Formula	Symmetry	System	Theory	Volume [Å³ per atom]	expt.
CsAsCl6	F-43m	-	r2SCAN	34	-
ordered Mg0.25Zn0.75Te	P-43m	-	PET-OMat-S (machine-learned potential)	31	-
W3ZrO8	Cm	-	r2SCAN	13	-
PdCaBN	P4/nmm	+1% isotropic strain within the (110) plane	r2SCAN	14	-
HfWTi2Si4	Pmm2	at 12 GPa	HSE06	14	-
Al5Mo	P321	-	HSE06	15	volume = 15.45 Å³/atom (diffraction)
RbLiCrO4	P63	-	TPSS	17	volume = 16.89 Å³/atom (diffraction)
ZnLi2SiTe4	I-4	-	PBEsol	29	-
W3Se4	P63/m	-	PET-OMat-S (machine-learned potential)	21	-
Al9Cu4Ni2	P-3m1	-	PBEsol	14	-
Fe2Si8As3P5	P1	P1 order with 42% unlike pairs	PBEsol	16	-
Sn3TiS7Se	R3m	-	HSE06	23	-
CdCu2GeS2Te2	Fmm2	+1.5% uniaxial strain parallel to [001]	SOGGA	23	-
PbCuLa3S7	P63	-	PBEsol	23	-
CuAgSe	P63/mmc	-	SevenNet-l3i5 (machine-learned potential)	18	CuAgSe (Pmmn): volume = 17.57 Å³/atom (diffraction)
C5H3I2N	Fmm2	at 2 GPa	PBEsol+D3(BJ)	13	C5H3I2N (Fmm2) at ambient pressure: volume = 16.30 Å³/atom (148 K, diffraction)